{"compound": "orthorhombic intermetallic MnFe2Pt", "space_group": "Pmm2", "system": "+3% uniaxial strain along [010]", "method": "DFT-PBE", "average DOS within approximately ±0.2 eV of the Fermi level [states/eV per atom]": 0.736, "spin polarization near E_F [%]": -27.04, "largest atomic spin magnetic moment [Bohr magnetons]": 3.434, "energy relative to the unstrained structure [meV per atom]": 2.418, "applied uniaxial stress (σ > 0 for tension) [GPa]": 1.340}
{"compound": "MgGeO3", "space_group": "R3m", "method": "DFT-PBE", "remark": "doubtful", "average DOS within approximately ±0.2 eV of the Fermi level [states/eV per atom]": 0.075}
{"compound": "Ru4GeC3", "space_group": "R3m", "method": "DFT-r2SCAN", "average DOS within approximately ±0.2 eV of the Fermi level [states/eV per atom]": 0.656}
{"compound": "tetragonal KIn2CSb", "space_group": "P4mm", "system": "-1.5% biaxial strain in the (001) plane", "method": "r2SCAN+D3(BJ)", "remark": "doubtful", "average DOS within approximately ±0.2 eV of the Fermi level [states/eV per atom]": 0.259}
{"compound": "tetragonal intermetallic W7Mo", "space_group": "P-4m2", "method": "DFT-r2SCAN", "average DOS within approximately ±0.2 eV of the Fermi level [states/eV per atom]": 0.297}
{"compound": "orthorhombic Hf2Mo3SiCN3", "space_group": "Imm2", "method": "DFT-PBEsol", "average DOS within approximately ±0.2 eV of the Fermi level [states/eV per atom]": 0.368}
{"compound": "monoclinic Ni4Si3Ge", "space_group": "Pm", "system": "+2% uniaxial strain along [100]", "method": "DFT-PBEsol", "remark": "doubtful: the k-mesh, or the interpolation on it, may be too coarse", "average DOS within approximately ±0.2 eV of the Fermi level [states/eV per atom]": 0.260}
{"compound": "cubic Rh", "space_group": "Fm-3m", "method": "rSCAN", "average DOS within approximately ±0.2 eV of the Fermi level [states/eV per atom]": 1.278, "average Fermi velocity [10⁵ m/s]": 6.267}
{"compound": "hexagonal vanadium lead sulfide VPbS2", "space_group": "P6_3/mmc", "system": "-1% biaxial strain in the (11-20) plane", "method": "rev-vdW-DF2", "remark": "doubtful", "average DOS within approximately ±0.2 eV of the Fermi level [states/eV per atom]": 0.368}
{"compound": "FeB-type TiSi", "method": "WC", "average DOS within approximately ±0.2 eV of the Fermi level [states/eV per atom]": 0.288}
{"compound": "orthorhombic tantalum selenide Ta2Se5", "space_group": "Cmmm", "method": "DFT-PBE", "remark": "doubtful: the average over energy may be far from the value at the Fermi level itself, and can even change the other way", "average DOS within approximately ±0.2 eV of the Fermi level [states/eV per atom]": 0.604}
{"compound": "cubic rubidium tungsten chloride Rb2WCl6", "space_group": "Fm-3m", "method": "DFT-PBEsol", "average DOS within approximately ±0.2 eV of the Fermi level [states/eV per atom]": 1.149}
{"compound": "Mn2VSbTe5", "system": "two-dimensional crystal, +3% biaxial strain in its plane", "method": "DFT-PBEsol", "average DOS within approximately ±0.2 eV of the Fermi level [states/eV per atom]": 0.538, "spin polarization near E_F [%]": 51.97, "largest atomic spin magnetic moment [Bohr magnetons]": 4.120, "energy relative to the unstrained structure [meV per atom]": 8.133, "mean in-plane stress (σ_xx + σ_yy)/2 (negative in compression) [N/m]": 3.049}
{"compound": "hexagonal intermetallic CoCu", "space_group": "P-6m2", "method": "PW91", "average DOS within approximately ±0.2 eV of the Fermi level [states/eV per atom]": 0.966, "average Fermi velocity [10⁵ m/s]": 3.306, "spin polarization near E_F [%]": -65.16, "largest atomic spin magnetic moment [Bohr magnetons]": 1.687}
{"compound": "monoclinic intermetallic Pt3Hg3Ga2", "space_group": "Pm", "method": "DFT-PBE", "average DOS within approximately ±0.2 eV of the Fermi level [states/eV per atom]": 0.375}
{"compound": "tetragonal intermetallic BaAl4", "space_group": "I4/mmm", "system": "at 1 GPa", "method": "WC", "average DOS within approximately ±0.2 eV of the Fermi level [states/eV per atom]": 0.281}
{"compound": "hexagonal gallium bismuth bromide Ga2BiBr", "space_group": "P-6m2", "method": "DFT (LDA)", "average DOS within approximately ±0.2 eV of the Fermi level [states/eV per atom]": 0.252}
{"compound": "hexagonal scandium telluride ScTe", "space_group": "P6_3/mmc", "method": "DFT-r2SCAN", "average DOS within approximately ±0.2 eV of the Fermi level [states/eV per atom]": 0.568}
{"compound": "cubic intermetallic Mo3Pd", "space_group": "Pm-3m", "method": "SCAN", "average DOS within approximately ±0.2 eV of the Fermi level [states/eV per atom]": 0.754}
{"compound": "monoclinic RuNi3GeSi3", "space_group": "Pm", "method": "DFT-PBE", "average DOS within approximately ±0.2 eV of the Fermi level [states/eV per atom]": 0.241}
{"compound": "tetragonal vanadium nickel gallium nitride V2NiGaN", "space_group": "P4/mmm", "method": "BLYP", "average DOS within approximately ±0.2 eV of the Fermi level [states/eV per atom]": 0.656}
{"compound": "hexagonal hafnium carbide HfC", "space_group": "P6_3/mmc", "system": "on the lattice of HfN", "method": "rSCAN", "average DOS within approximately ±0.2 eV of the Fermi level [states/eV per atom]": 0.200}
{"compound": "tetragonal nickel oxide NiO", "space_group": "P4_2/mnm", "method": "DFT-r2SCAN", "average DOS within approximately ±0.2 eV of the Fermi level [states/eV per atom]": 1.077}
{"compound": "cubic double perovskite Sr2MnMoO6", "space_group": "Fm-3m", "method": "LAK", "average DOS within approximately ±0.2 eV of the Fermi level [states/eV per atom]": 0.326, "spin polarization near E_F [%]": 6.99, "largest atomic spin magnetic moment [Bohr magnetons]": 4.075, "experimental value": "Sr2MnMoO6 (P21/c): ordered moment = 4.17 μB (for Mn, 1.8 K, neutron powder diffraction)"}